First-principles data

r²SCAN+rVV10 run on ordered CdTe0.25S0.75 (space group P-43m, cubic) finished: max. AOFM for longitudinal acoustic waves = 8.45 10⁻¹⁵ s³/kg, maximum Brillouin figure of merit n⁷p²/(ρv) = 20.0 10⁻⁹ m² s/kg, pressure derivative of the average refractive index (dn/dP) = -3.47 10⁻³ per GPa, max. stress optical coefficient (SOC) = 34.34 per TPa
r²SCAN run on (001)-oriented BaSr2Ag4 surface (space group Immm, orthorhombic) finished: surface energy γ = 0.43 J/m²
G0W0@r²SCAN run on La10MgTi7O30 (space group P3) finished: G0W0 Fermi surface complexity factor for electrons = 0.9, assured Fermi surface complexity factor for electrons from G0W0 = 0.9, assured m*_DOS,e (G₀W₀) = 3.16 m₀
r²SCAN+rVV10 run on KTa2Te4 (space group Pmm2, orthorhombic) finished: enthalpy of formation = -0.59 eV/atom
PBEsol with the coupling to phonons run on TmZr2Sn (space group Cmcm, orthorhombic) finished: Sommerfeld coefficient = 6.43 mJ/(mol K²)
AMSET without the carriers' screening of phonons (r²SCAN's bands fitted to HSE06's, with spin-orbit coupling) run on YSc3S6 (space group P21/m) finished: AMSET electron drift mobility at T = 900 K = 6 cm²/(V s), AMSET power factor at 900 K and optimal electron doping = 4.2 μW/(cm K²), AMSET-predicted Seebeck coefficient α at 900 K for 10¹⁹ cm⁻³ electron doping = -398 μV/K, peak n-type ZT at 900 K with an assumed lattice thermal conductivity = 0.31, second-best-axis μ_n at 900 K computed with AMSET = 4 cm²/(V s), intrinsic electron–polar-phonon scattering rate at 900 K = 331.0 per ps
r²SCAN run on Ag2Ga2SeS3 (space group C2, monoclinic) finished: r2SCAN-BTE κ_l ∥ a at room temperature = 0.76 W m⁻¹ K⁻¹, lattice thermal cond. κ_latt ∥ b (T = 300 K, r2SCAN, Boltzmann eq.) = 0.74 W m⁻¹ K⁻¹, lattice thermal conductivity κ_L in the c direction at room temperature from the phonon BTE with the r2SCAN functional = 0.85 W m⁻¹ K⁻¹, phonon mean free path at 50% cumulative lattice thermal conductivity at room temperature (BTE, r2SCAN) = 7.0 nm, lattice contribution to the thermal conductivity at room temperature (directional average, single isotope per element, r2SCAN + BTE) = 0.77 W m⁻¹ K⁻¹, four-phonon scattering fraction for heat-carrying modes at room temperature from the Boltzmann transport equation with r2SCAN = 28.3 %
Boltzmann equation in r²SCAN run on Ca3Ge2O7 (space group Cmc21, orthorhombic) finished: coherence fraction κ_C/(κ_P + κ_C) at room temperature from r2SCAN BTE calculations = 18.43 %, r2SCAN Boltzmann-transport lattice thermal conductivity anisotropy (highest/lowest direction) at room temperature = 1.18, smallest eigenvalue of the κ_L tensor at room temperature (r2SCAN-BTE) = 4.46 W m⁻¹ K⁻¹, average phonon linewidth-to-frequency ratio at room temperature from the Boltzmann transport equation with r2SCAN = 2.70 %, r2SCAN direction-averaged lattice thermal conductivity κ_L at room temperature = 4.91 W m⁻¹ K⁻¹
PBE0 run on Sr2La2O5 (space group Cmce, orthorhombic) finished: enthalpy of formation = -3.14 eV/atom
r²SCAN run on (110)-oriented Zr2TiO6 surface (space group P42/mnm, tetragonal) finished: surface energy γ = 0.83 J/m²
HSE run on BaCu2SnSe4 (space group Ama2, orthorhombic) finished: calculated band-gap energy = 1.57 eV [lab value: band gap = 1.72 eV (powder)]
r²SCAN run on (010)-oriented CaYCu3 surface (space group Cmcm, orthorhombic) finished: electron work function = 2.76 eV
LDA run on MgB4 (space group Pnma, orthorhombic), window: 700 1400 (remark: with a line 95% as strong at 969 cm⁻¹) finished: phonon frequency ω of the strongest Raman-active mode with 700 < ω < 1400 cm⁻¹ = 1143 1/cm
r²SCAN+rVV10 run on CaSb4Te7 (space group P-3m1, trigonal) finished: shear modulus = 20 GPa, tensile modulus = 50 GPa
r²SCAN run on Nb8V (space group I4/mmm), (110) surface finished: electron work function = 4.56 eV
r²SCAN run on D019 Fe3Ge finished: shear modulus = 57 GPa, tensile modulus = 151 GPa
r²SCAN+rVV10 run on CaFe2O4-type SrIn2O4 finished: electron density-of-states effective mass = 0.27 m₀, hole density-of-states effective mass = 15.50 m₀, minimum CB to CB+1 separation ΔE_min around the CBM = 1.60 eV, effective electron mass m_n* in the direction of lowest mass = 0.25 m₀, m*_e along the heaviest axis = 0.30 m₀, magnitude of the exchange splitting of the conduction band edge = 0.00 eV
r²SCAN run on Zr3SiO (space group Cmcm, orthorhombic) finished: magnetic moment = 0.00 μB/atom
r²SCAN+U run on SrZnV2O7 (space group P21/c) finished: static dielectric constant ε_0 = 11.2
HSE run on Ag2MgGeO4 (space group Pc, monoclinic) finished: maximum phonon frequency ω_max at Γ (HSE06, no NAC) = 797 1/cm, HSE06 I_IR of the most intense line = 573 km/mol per formula unit, ΣI_IR/V (all modes, HSE06) = 34.57 km/mol per Å³, strongest IR line intensity normalized to the sum of all IR intensities, calculated with HSE06 = 15 %
G0W0@r²SCAN run on Si2(CN2)N2 (space group Aea2, orthorhombic) finished: calculated G0W0 direct quasiparticle gap = 7.16 eV
r²SCAN run on Zr6CoAl2 (space group P-62m, hexagonal) (remark: the magnetic order is undecided) finished: magnetic moment = 0.14 μB/atom
r²SCAN run on DyAgTl2 (space group I4/mmm, tetragonal) finished: clean-limit coherence length (r2SCAN) = 2009 nm, clean-limit London penetration depth (r2SCAN) = 49 nm, λ⟨ω²⟩ (r2SCAN) = 33 meV², r2SCAN logarithmically averaged phonon energy ħω_log = 6.6 meV
HSE run on Zn2BeO3 (space group Imm2) (remark: or more) finished: min[E_CB2(k) − E_CB1(k)] for k near the CBM (HSE06) = 3 eV, smallest vertical energy difference, up to 5 eV, between the electron band and the next band near the conduction band edge in HSE06 = 5.00 eV